Simulation summary

## Tb₃FeB₇ (Cmcm)
r²SCAN results
remark: 4f levels left out
calculated energy band gap: 0.00 eV

## Sc₆N₅ (C2/m)
r²SCAN results
calculated energy band gap: 0.00 eV

## AgInGeS₄ (I4̄)
HSE06 results
calculated energy band gap: 2.01 eV

## YGaTeO6 (P-31c)
r²SCAN results
calculated energy band gap: 4.19 eV

## hafnium trisulfide (P2₁/m)
DD-r²SCANH with spin-orbit coupling results
calculated energy band gap: 2.30 eV
lab value: band gap = 1.95 eV

## BiTa₇O₁₉ (P6̄c2)
HSE06 results
calculated energy band gap: 4.47 eV

## calcium metasilicate (I4₁/a)
HSE06 results
calculated energy band gap: 6.34 eV

## olivine-type calcium orthogermanate
r²SCAN0 results
calculated energy band gap: 6.62 eV

## potassium neodymium tungstate (C2/m)
HSE06 results
remark: 4f levels left out
calculated energy band gap: 5.23 eV

## Sc3Sn7 (Cmmm)
r²SCAN results
calculated energy band gap: 0.00 eV

## Ag₂CuCoO₄ (P2/m)
HSE06 results
calculated energy band gap: 1.41 eV

## AgZn₂InTe₄ (I4̄2m)
HSE06+D3 results
calculated energy band gap: 1.66 eV